C8H28F6N2O4V2 [P-1, No. 2]; r2SCAN+D3(BJ); theoretical band gap E_g: 2.1 eV
magnesium metagermanate [R-3, No. 148], R-3 ordered phase, 62% dissimilar pairs; HSE06; energy relative to the R-3 ordering with 25% unlike pairs: 173.8 meV atom⁻¹
AlNF [C2/m]; r2SCAN+rVV10 (remark: doubtful: the gap is so narrow that the bands may be inverted); directional harmonic mean hole mass ⟨1/m_h*⟩⁻¹: 0.146 m0
In6N4PAs [P3m1, No. 156], ε_biax = -2% in the (0001) plane; mBEEF (remark: doubtful); energy difference ΔE with respect to the unstrained lattice: 9.133 meV atom⁻¹
Sc2Pd2Ge3 [Cmcm, No. 63]; r²SCAN; mass density: 7.037 g/cm³; average nearest-neighbor distance ⟨d_NN⟩: 2.580 Å; unit cell dimension a: 4.024 Å; cell parameter along the b axis: 17.62 Å; unit-cell parameter c: 6.930 Å; Pd-site bond length averaged over the 10 nearest neighbours: 2.754 Å
Rb2ZnF2I2 [I4/mmm, No. 139]; r²SCAN; electron effective mass: 0.43 m0
Ti8Si2C3N [Cm], +1.5% shear strain between [001] and [010]; HSE06; density of states within about 0.4 eV of the Fermi energy: 0.322 states/eV per atom; energy difference ΔE with respect to the unstrained lattice: 1.423 meV atom⁻¹; shear stress: 2.457 GPa
NaCaInF6 [P3, No. 143]; PET-MAD-S 1.6 (machine-learned potential); ΔE_f: -3.4 eV/atom
Au4AgSn [C2/m]; PET-MAD-S 1.6 (machine-learned potential) (remark: without LO-TO splitting); highest-frequency Γ mode without LO–TO splitting: 138 cm⁻¹
InCuFe2S4 [I-42m, No. 121], ε_biax = +1.5% in the (001) plane; GGA-PBEsol; unit cell dimension a: 5.403 Å; unit-cell parameter c: 10.35 Å; mass density: 4.598 g/cm³; average nearest-neighbor distance ⟨d_NN⟩: 2.277 Å; minimum first-shell distance around Cu: 2.269 Å; first-shell Cu bond distance (max.): 2.269 Å
Hg2Be3Se3Te2 [Cm, No. 8], -2% [010] uniaxial strain; GW (G0W0 from r2SCAN); theoretical band gap E_g: 1.3 eV
Ti2Rh4NiPd [Cmmm, No. 65]; SCAN+rVV10; density of states within about 0.2 eV of the Fermi energy: 0.778 states/eV per atom
Fe2Co2Si [R-3m]; PET-OMat-S (machine-learned potential); bulk modulus B_0: 191 GPa
Cs2CuSbCl6 [Fm-3m, No. 225]; MACE-MPA-0 (machine-learned potential); ΔE_f: -1.4 eV/atom
Ti6Al2O [P-3m1, No. 164], at 6 GPa; r²SCAN; reflectivity at 589 nm: 53.83 %; RI at 589 nm: 3.239; extinction coefficient k at 589 nm: 3.177; RI at 193 nm: 1.448; extinction coefficient k at 193 nm: 1.848
YGaCl6 [Fm-3m]; r²SCAN; bulk modulus B_0: 45 GPa
Fe5Pt6Ni [Cmmm, No. 65]; GGA-PBEsol; ΔE_f: -0.2 eV/atom
Na2YScTe4 [P2/m, No. 10]; HSE06; theoretical band gap E_g: 1.6 eV
CdNi2Al [P4/mmm, No. 123]; SevenNet-l3i5 (machine-learned potential); lowest ω_opt(Γ) (< 0 if imaginary): 99.68 cm⁻¹
Y5Ti3N8 [R-3m, No. 166], +1.6% [1-100] uniaxial strain; r²SCAN; density of states within about 0.4 eV of the Fermi energy: 0.284 states/eV per atom; energy difference ΔE with respect to the unstrained lattice: 3.350 meV atom⁻¹; uniaxial stress (tension positive): 5.296 GPa
Mg2Sc2Nb [I4/mmm, No. 139]; OFR2; mean atomic volume: 22 Å³/atom
Ti2Mo5 [C2/m, No. 12]; GGA-PBEsol; density of states within about 0.2 eV of the Fermi energy: 0.736 states/eV per atom
UMn2 [Imma, No. 74]; SevenNet-0 (machine-learned potential); mean atomic volume: 14 Å³/atom; vs experiment: volume = 15.13 Å³/atom (diffraction)
aluminum nitride [F-43m, No. 216], at 6 GPa; LDA; theoretical minimum direct energy gap: 4.708 eV; vs experiment: AlN (F-43m): smallest direct gap = 5.93 eV (film, spectroscopic ellipsometry)
MnTiSb2 [P-3m1, No. 164]; PBEsol+DMFT; largest long-lived d-shell local moment in the paramagnetic state: 3.496 Bohr magnetons; maximum short-time (τ = 0) d-shell moment: 3.648 Bohr magnetons
RbTlZn2Sb2 [P-3m1]; r²SCAN; C33: 33.57 GPa; C44: 14.31 GPa; Poisson's ratio (Voigt–Reuss–Hill average): 0.239; polycrystalline longitudinal elastic wave velocity v_l: 3.116 km/s; isotropic aggregate V_S: 1.825 km/s; θ_D from the mean sound velocity: 191.1 K
SrAuAs [P-6m2, No. 187], at 1.5 GPa; r²SCAN; dilatation ΔV/V: -2.400 %
Lu2Ge2O5 [P-3m1, No. 164], fixed Sc2Ge2O5 cell; rev-vdW-DF2 (remark: doubtful: the k-mesh, or the interpolation on it, may be too coarse); strong-absorption onset (α = 10 μm⁻¹): 2.406 eV
VMoF6 [I4/mmm, No. 139]; GGA-PBEsol; unit cell dimension a: 5.608 Å; unit-cell parameter c: 7.929 Å; mass density: 3.475 g/cm³; average nearest-neighbor distance ⟨d_NN⟩: 1.972 Å
Mo3Al4 [I4/mmm, No. 139]; PET-OMAD-S (machine-learned potential); bulk modulus B_0: 157 GPa
SrCaInN [Cmcm, No. 63]; SevenNet-l3i5 (machine-learned potential); ΔE_f: -0.7 eV/atom
MoIr2Co [Ama2, No. 40], +1% [100] uniaxial strain; GGA-PBEsol; total magnetic moment per atom: 0.0 μ_B/atom